zinc phosphorus trisulfide (space group C2/m, No. 12); vdW-DF2; cell parameter a: 6.199 angstrom; b lattice parameter: 10.691 angstrom; c lattice constant: 7.040 angstrom; interaxial angle β: 107.39 degrees [experiment: a = 5.97 Å (on the paper's own axes)]
Tb4GaSbS9 (space group Aea2, No. 41); HSEsol; cell parameter a: 13.384 angstrom; b lattice parameter: 13.695 angstrom; c lattice constant: 13.974 angstrom [experiment: a = 13.53, b = 13.85, c = 14.05 Å (293 K, diffraction, on the paper's own axes)]
Ti3AlC2 (space group P63/mmc); B3LYP; single-crystal elastic constant C33: 310 GPa; single-crystal elastic constant C44: 122 GPa; single-crystal elastic constant C66: 150 GPa
fluorite cadmium fluoride (space group Fm-3m, No. 225); vdW-DF-cx; single-crystal elastic constant C33: 178 GPa; single-crystal elastic constant C44: 20.1 GPa; single-crystal elastic constant C66: 20.1 GPa [experiment: C44 = 21.8 GPa]
L12 Cu3Au (space group Pm-3m); rev-vdW-DF2; G_iso: 47.0 GPa; E (polycrystalline average): 127 GPa; Poisson's ratio of a randomly oriented polycrystal: 0.357; single-crystal elastic constant C11: 185 GPa; single-crystal elastic constant C12: 130 GPa; single-crystal elastic constant C13: 130 GPa [experiment: C11 = 187 GPa (L1_2, single crystal, 298 K), C12 = 138.3 GPa (single crystal); Cu3Au (fcc, Fm-3m): Young's modulus = 114.74 GPa (polycrystal)]
LaAu (space group Pnma, No. 62); optB86b-vdW; cell parameter a: 7.531 angstrom; b lattice parameter: 4.854 angstrom; c lattice constant: 5.918 angstrom [experiment: a = 7.605 Å (single crystal, 295 K, single-crystal X-ray diffraction, on the paper's own axes)]
tantalum tetrachloride (space group C2/m, No. 12); vdW-DF-cx; calculated smallest direct gap: 1.16 eV
paratellurite (tellurium dioxide); hybrid DFT (HSE06); calculated smallest direct gap: 4.18 eV [experiment: smallest direct gap = 3.79 eV (alpha-TeO2 (paratellurite), powder, diffuse reflectance spectroscopy)]
scheelite-type hafnium germanate; DFT (r2SCAN); E_f: -2.83 eV atom⁻¹
1:2 ordered perovskite barium magnesium tantalate; r2SCANh (remark: of the electrons alone, at long wavelengths); refractive index n: 2.02; birefringence δ: 0.0219
inverse spinel magnesium ferrite (space group Imma, No. 74), DFT+U geometry obtained with the r2SCAN functional; r2SCAN+U with independent particles and HSE06's gap; high-frequency dielectric constant: 4.44
praseodymium hexaboride (space group Pm-3m, No. 221); r2SCAN+D4; cell parameter a: 4.130 angstrom [experiment: a = 4.133 Å (CaB6 type, single crystal, X-ray diffraction)]